Simulation summary

When Sn₃GeS₂Se₆ (P3m1, trigonal) (under biaxial strain of +1.6% in the (0001) plane) is calculated with r2SCANh, the calculated band gap is 0.84 eV. When Cu2GeS3 (Cc) is measured, the band gap is 1.59 eV (exciton photoluminescence). We ran HSE06 on Cu₂GeS₃ (copper germanium sulphide) (Imm2, orthorhombic) (remark: doubtful) and found that its calculated band gap is 0.64 eV. We ran HSE06+D3 on 3R-moly disulfide (-1% [11̄00] uniaxial strain) and found that its calculated band gap is 1.60 eV. We ran HSEsol+SOC on Ag₂SiS₃ (P2₁/c, monoclinic) and found that its calculated band gap is 2.42 eV. We ran r2SCAN+D3(BJ) on Y₂GeMoO₈ (I4̄, tetragonal) and found that its calculated band gap is 2.82 eV. When Li2Mg2SbP (P4mm) is calculated with SCAN, the calculated band gap is 1.10 eV. Measurements on unstrained MnB2 (P6/mmm) find a band gap of 0 eV (a metal, no gap). When MnB₂ (manganese diboride) (P6₃/mmc, hexagonal) (same cell size and shape as WB₂) is calculated with HSE06, the calculated band gap is 0.00 eV. When MnSnBr6 (R-3) is calculated with HSE06, the calculated band gap is 2.25 eV. We ran r²SCAN on WNi₆Zn intermetallic (P4/mmm, tetragonal) (under biaxial strain of +2% in the (001) plane) and found that its calculated band gap is 0.00 eV. When Li4AgAu3O4 (C2/m) is calculated with HSE06, the calculated band gap is 1.67 eV. We ran HSE06 on the magnesium calcium oxide Mg₃CaO₄ (Cmmm, orthorhombic) and found that its calculated band gap is 5.78 eV. We ran HSE12+SOC on HgAl2 (Fm-3m) and found that its calculated band gap is 0.00 eV. When Sr2SSe (P4/mmm) is calculated with PBEsol, the calculated band gap is 2.13 eV. We ran r²SCAN on the barium strontium beryllium arsenide BaSrBeAs₂ (Cm, monoclinic) and found that its calculated band gap is 0.00 eV. When the hafnium platinum thallium antimonide Hf₂Pt₂TlSb (I4̄2d, tetragonal) is calculated with r²SCAN, the calculated band gap is 0.91 eV. We ran HSE06 on Ba5Sb2OTe (P4/mmm) (on the lattice of Ba5Sb2OSe) and found that its calculated band gap is 1.05 eV. We ran HSE06 on NbTa₂Mo₆ intermetallic (P3̄1m, trigonal) and found that its calculated band gap is 0.00 eV. We ran DD-r2SCANH on TiSi₃C₄ (Pmm2, orthorhombic) (under biaxial strain of +1% in the (001) plane) and found that its calculated band gap is 2.30 eV. When ordered Mg₀.₅Zn₀.₅Zr (P4mm, tetragonal) is calculated with WC, the calculated band gap is 0.00 eV. We ran HISS on the potassium sodium bismuth bromide KNa₂BiBr₆ (R3, rhombohedral) (under biaxial strain of +1.6% in the (0001) plane, other dimensions fixed) and found that its calculated band gap is 4.86 eV. We ran mBJ on Ti₃Pt₃Ge₂Sn (I4̄m2, tetragonal) and found that its calculated band gap is 1.03 eV. We ran r2SCAN+D3(BJ) on Ra₄AsP₃H₄ (R3m, rhombohedral) and found that its calculated band gap is 1.24 eV. We ran r²SCAN on Au₂SrBa₃O₄I₂ (Cm, monoclinic) and found that its calculated band gap is 2.53 eV. We ran HSE06 on TaNbNi4Al6 (I4/mmm) and found that its calculated band gap is 0.00 eV. When V₄Ni intermetallic (C2/m, monoclinic) (under biaxial strain of -1.5% in the (001) plane) is calculated with HSE06, the calculated band gap is 0.00 eV. When the lithium silver chloride Li₄AgCl₅ (R3m, rhombohedral) (-1% [11̄00] uniaxial strain) is calculated with HSE12s, the calculated band gap is 4.40 eV. We ran HSE06 on the strontium cadmium oxide Sr₂CdO₃ (Imm2, orthorhombic) (under biaxial strain of +2.4% in the (001) plane, other dimensions fixed) and found that its calculated band gap is 2.68 eV. Experimentally, unstrained In2O3 (cubic, Ia-3) has a band gap of 2.8 eV. We ran HSE06 on Rh2O3(II)-type diindium trioxide (+1.5% [010] uniaxial strain) and found that its calculated band gap is 2.41 eV. We ran LDA on the zirconium aluminum carbide Zr₂AlC (P6₃/mmc, hexagonal) (same cell size and shape as Ta₂AlC) and found that its calculated band gap is 0.00 eV. When unstrained TiNi (austenite, Pm-3m) is measured, the band gap is 0 eV (metallic, no gap). We ran PBEsol on TiNi (Pmma) (on the lattice of TiPd) and found that its calculated band gap is 0.00 eV. We ran MS-PBEl on ZrCdGa₂ intermetallic (P4/mmm, tetragonal) and found that its calculated band gap is 0.00 eV. We ran HSE06 on the scandium silver chromium oxide ScAgCr₂O₈ (I4̄m2, tetragonal) (at 2.5 GPa) and found that its calculated band gap is 1.95 eV.